Simulation summary

[PBEsol] CuIn5Se8 (space group F-43m) (remark: without LO-TO splitting): highest Γ-point phonon frequency = 213 cm-1
[PBEsol] In4PAsSb2 (space group P3m1) (remark: without LO-TO splitting): highest Γ-point phonon frequency = 297 cm-1
[PBEsol] BST50 (space group Fm-3m), uniaxial [111] strain of +3%, laterally clamped (remark: without LO-TO splitting): highest Γ-point phonon frequency = 751 cm-1
[AM05] cesium lithium chromate (space group F-43m), +3% equibiaxial strain in (111) (remark: without LO-TO splitting): highest Γ-point phonon frequency = 953 cm-1
[LDA] Sr2HfSnO6 (space group I4/m) (remark: without LO-TO splitting): highest Γ-point phonon frequency = 816 cm-1
[PBEsol] ZrPtGe (space group F-43m), P = 6 GPa (remark: without LO-TO splitting): highest Γ-point phonon frequency = 228 cm-1
[SevenNet-0 (machine-learned potential)] TaNbV2O10 (space group Pm) (remark: without LO-TO splitting): highest Γ-point phonon frequency = 909 cm-1
[LDA] GaAlPSb (space group Pmm2) (remark: without LO-TO splitting): highest Γ-point phonon frequency = 403 cm-1
[r2SCAN] Sc2AlN3 (space group R3) (remark: without LO-TO splitting): highest Γ-point phonon frequency = 710 cm-1
[PBE] NbAl (space group P4/mmm) (remark: without LO-TO splitting): highest Γ-point phonon frequency = 303 cm-1
[Tersoff (force field)] GeSi7 (space group Amm2), ε_[001] = +0.5%, uniaxial (remark: without LO-TO splitting): highest Γ-point phonon frequency = 527 cm-1
[r2SCAN] Al3AsBi2 (space group P3m1), lattice parameters set to Al3AsSb2 values (remark: without LO-TO splitting): highest Γ-point phonon frequency = 374 cm-1
[PET-OMat-S (machine-learned potential)] K2TaNbO6 (space group P4/mmm), +2.4% uniaxial strain along [001], other dimensions held (remark: without LO-TO splitting): highest Γ-point phonon frequency = 697 cm-1
[PBE+D3(BJ)] lithium metaphosphate (space group R3m) (remark: without LO-TO splitting): highest Γ-point phonon frequency = 1265 cm-1
[MACE-MPA-0 (machine-learned potential)] Li4CuFeO4 (space group P2/m) (remark: without LO-TO splitting): highest Γ-point phonon frequency = 537 cm-1
[r2SCAN] TiWAl6 (space group P4/mmm), -2.4% equibiaxial strain in (001) (remark: without LO-TO splitting): highest Γ-point phonon frequency = 418 cm-1
[PBE+D3(BJ)] AgBiAsI (space group R3m), lattice parameters set to AgBiPI values (remark: without LO-TO splitting): highest Γ-point phonon frequency = 184 cm-1
[PBE+D3(BJ)] trigonal tellurium (space group P3121), +2% equibiaxial strain in (0001) (remark: without LO-TO splitting): highest Γ-point phonon frequency = 129 cm-1; vs lab value: unstrained Te (trigonal, P3121): highest zone-centre phonon = 140 cm⁻¹ (300 K, Raman scattering)
[PBE+D3(BJ)] MoSeTe (space group P-3m1) (remark: without LO-TO splitting): highest Γ-point phonon frequency = 322 cm-1
[PET-OMat-S (machine-learned potential)] BeTi (space group Pm-3m) (remark: without LO-TO splitting): highest Γ-point phonon frequency = 474 cm-1
[PBE+D3(BJ)] HfZrS3Se (space group P3m1) (remark: without LO-TO splitting): highest Γ-point phonon frequency = 331 cm-1
[PBE] SrGaSnH (space group P3m1) (remark: without LO-TO splitting): highest Γ-point phonon frequency = 1149 cm-1
[PBE] Ni2InSb (space group Immm), at 6 GPa (remark: without LO-TO splitting): highest Γ-point phonon frequency = 159 cm-1
[MACE-MPA-0 (machine-learned potential)] TiSiO4 (space group Pmn21) (remark: without LO-TO splitting): highest Γ-point phonon frequency = 864 cm-1
[PET-OMat-S (machine-learned potential)] Ba2ScTaS6 (space group R-3) (remark: without LO-TO splitting): highest Γ-point phonon frequency = 425 cm-1
[PET-MAD-S 1.6 (machine-learned potential)] W4CS (space group I-4m2) (remark: without LO-TO splitting): highest Γ-point phonon frequency = 609 cm-1
[SevenNet-l3i5 (machine-learned potential)] Sc2Ni2N3Cl3 (space group P-6m2) (remark: without LO-TO splitting): highest Γ-point phonon frequency = 500 cm-1
[r2SCAN] W2GeSi (space group P-6m2) (remark: without LO-TO splitting): highest Γ-point phonon frequency = 431 cm-1
[PBE] atokite (Pd3Sn) (remark: without LO-TO splitting): highest Γ-point phonon frequency = 190 cm-1
[PBE+D3] A7 antimony (remark: without LO-TO splitting): highest Γ-point phonon frequency = 147 cm-1; vs lab value: highest zone-centre phonon = 150.8 cm⁻¹ (single crystal, 290 K, femtosecond pump-probe reflectivity)
[PBEsol] InAlAsSb (space group Pmm2), lattice parameters set to GaAlAsSb values (remark: without LO-TO splitting): highest Γ-point phonon frequency = 364 cm-1
[r2SCAN] tungsten disulfide, freestanding sheet (remark: without LO-TO splitting): highest Γ-point phonon frequency = 436 cm-1